GFN1-xTB (tight binding) predicts that Ag (space group Fm$\bar{3}$m) (at 4 GPa) has a mean atomic volume of 18 A^3/atom. Measurements on Ag (Fm-3m) at ambient pressure find a volume of 16.87 Å³/atom (diffraction). PBEsol predicts that the indium gallium phosphide In$_2$Ga$_3$P$_5$ (space group R3m) has a mean atomic volume of 22 A^3/atom. WC gives an atomically thin sheet of titanium tin selenide Ti$_3$SnSe$_8$ a work function φ of 5.4 eV. r2SCAN gives AgCuAl (space group C2/m) (+1.5% biaxial strain in the (001) plane) a largest Al–ligand distance in the first coordination shell of 3.014 Å and an ε$_⊥$ (normal to the (001) plane) of -2.560 %. PET-OMAD-S+D3(BJ) (machine-learned potential) gives the barium calcium titanium oxide BaCaTi$_2$O$_6$ (space group Fm$\bar{3}$m) a minimum optical phonon frequency ω$_{min}$ at the Γ point (imaginary modes negative) of -133.7 cm⁻¹. rev-vdW-DF2 gives GeSiC$_2$ (space group P$\bar{6}$m2) a bulk modulus K of 85 GPa. AM05 gives K$_2$BiSbO$_6$ (space group R3) a calculated bandgap energy of 1.5 eV. PW91 predicts that the tantalum tungsten molybdenum nitride TaWMoN$_3$ (space group R3) (+1.5% biaxial strain in the (0001) plane) has a density of electronic states g(E) within roughly 0.2 eV on either side of the Fermi level of 0.520 states/eV per atom. PBEsol predicts that cubic NaMgF$_3$ has a minimum optical phonon frequency ω$_{min}$ at the Γ point (imaginary modes negative) of -36.47 cm⁻¹, an average electronic part of the relative permittivity of 1.935, a directionally averaged long-wavelength refractive index of 1.391 and a n$_e$ − n$_o$ of 0.000. In experiments on NaMgF3 (neighborite, Pnma), the refractive index is 1.364 (at 589 nm, mean, nearly isotropic) and the size of the birefringence is 0.003 (at 589 nm). PET-MAD-S 1.6 (machine-learned potential) gives the tin sulfide SnS$_2$ (space group Pa$\bar{3}$) a mean atomic volume of 21 A^3/atom. PBE gives Cs$_4$I$_3$Br (space group Im$\bar{3}$m) (at 3 GPa) (remark: without LO-TO splitting) a highest Γ-point phonon frequency of 98 cm⁻¹. PBEsol gives the Hf-Tl-Al-Bi compound HfTlAlBi$_2$ (space group P$\bar{4}$m2) (-0.8% biaxial strain in the (100) plane) a density of electronic states g(E) within roughly 0.2 eV on either side of the Fermi level of 0.679 states/eV per atom, a strain energy per atom of 0.761 meV atom⁻¹ and a direction-averaged in-plane stress σ$_{ip}$ (positive for tension) of -0.514 GPa. PBEsol predicts that hcp Al has a density of electronic states g(E) within roughly 0.2 eV on either side of the Fermi level of 0.424 states/eV per atom, an average band velocity magnitude at E$_F$ of 14.65 10⁵ m/s, a Voigt–Reuss–Hill shear modulus of 22.72 GPa, a VRH-averaged elastic modulus E of 62.23 GPa, a single-crystal elastic constant C11 of 121.8 GPa and a single-crystal elastic constant C12 of 61.18 GPa. In experiments on Al (Fm-3m), the shear modulus is 26.5 GPa (isotropic-solid value). In experiments on Al (fcc, Fm-3m), the Young's modulus is 68.9 GPa. PBE predicts that the Ti-Mo compound TiMo$_2$ (space group Fmmm) has a mean atomic volume of 16 A^3/atom. PET-OMat-S (machine-learned potential) predicts that Ge$_2$Si (space group P3m1) (remark: without LO-TO splitting) has a highest Γ-point phonon frequency of 390 cm⁻¹. MACE-MPA-0 (machine-learned potential) predicts that cubic Laves phase ZrV$_2$ (-2.4% biaxial strain in the (001) plane) (remark: without LO-TO splitting) has a highest Γ-point phonon frequency of 149 cm⁻¹. Stillinger-Weber (force field) predicts that CdHgZn2Se4 (space group P3m1) (+2% biaxial strain in the (11-20) plane) has a mean atomic volume of 26 A^3/atom. PET-OMat-S (machine-learned potential) predicts that the hafnium titanium nitride Hf$_3$TiN$_4$ (space group Pm$\bar{3}$m) has a bulk modulus K of 261 GPa. PBE predicts that Sr2ZrTiO6 (space group Fm-3m) (-3% uniaxial strain along [001]) has a mean atomic volume of 13 A^3/atom. PET-OMat-S (machine-learned potential) predicts that the magnesium cadmium zinc oxide Mg$_2$CdZn$_3$O$_6$ (space group Pmmm) (+0.8% biaxial strain in the (001) plane) has a strain energy per atom of 1.211 meV atom⁻¹ and a direction-averaged in-plane stress σ$_{ip}$ (positive for tension) of 2.245 GPa. PBE gives the hafnium titanium oxide HfTi$_3$O$_8$ (space group Cmmm) (-1% uniaxial strain along [100]) a mean atomic volume of 11 A^3/atom. r2SCANh predicts that ZrSiO$_4$ (space group Cmmm) has a calculated bandgap energy of 2.8 eV. When ZrSiO4 (phase not stated) is measured, the band gap is 6.5 eV. PBE predicts that the Nb-W compound NbW$_6$ (space group C2/m) (+1% biaxial strain in the (001) plane) has a lattice parameter along the a axis of 18.60 Å, a lattice parameter b of 4.567 Å, a unit-cell edge length c of 2.744 Å, a ρ$_{calc}$ of 17.13 g/cm^3, an average nearest-neighbour interatomic distance of 2.744 Å and a minimum first-shell distance around Nb of 2.744 Å. PBE gives TaCo3 (space group R-3m) (+3% uniaxial strain along [0001]) a density of electronic states g(E) within roughly 0.4 eV on either side of the Fermi level of 1.165 states/eV per atom, a strain energy per atom of 12.32 meV atom⁻¹ and a uniaxial stress (+ tensile, − compressive) of 11.11 GPa. rev-vdW-DF2 gives an atomically thin sheet of lead tin selenide PbSnSe$_3$ (-1.2% uniaxial strain in its plane, at right angles to a shortest lattice vector) (remark: doubtful) a work function φ of 6.0 eV. WC gives the V-Mn-Fe compound VMnFe$_4$ (space group P$\bar{6}$m2) (+3% biaxial strain in the (0001) plane, other dimensions held) (remark: doubtful: the average over energy may be far from the value at the Fermi level itself, and can even change the other way) a density of electronic states g(E) within roughly 0.4 eV on either side of the Fermi level of 1.203 states/eV per atom and a spin polarization near E$_F$ of -3.57 %. PBEsol predicts that the molybdenum carbide MoC (space group Cmcm) has a density of electronic states g(E) within roughly 0.2 eV on either side of the Fermi level of 0.507 states/eV per atom and an average band velocity magnitude at E$_F$ of 5.811 10⁵ m/s. PET-OMat-S (machine-learned potential) predicts that the indium tungsten oxide InWO$_3$ (space group Pm$\bar{3}$m) (+1.5% uniaxial strain along [001], other dimensions held) (remark: without LO-TO splitting) has a highest Γ-point phonon frequency of 487 cm⁻¹. PBE gives PdNi5 (space group P-6m2) a calculated bandgap energy of 0.0 eV. PBE0 gives cubic K$_2$MnF$_6$ a calculated bandgap energy of 6.4 eV. rSCAN predicts that the titanium tantalum niobium nitride Ti$_3$Ta$_2$Nb$_2$N$_7$ (space group R3m) (at 6 GPa) has a density of electronic states g(E) within roughly 0.4 eV on either side of the Fermi level of 0.400 states/eV per atom. LDA predicts that Fe3Cu4In (space group Pmmm) (on the lattice of Fe3Rh4In) has a total magnetic moment per atom of 1.0 μ_B/atom.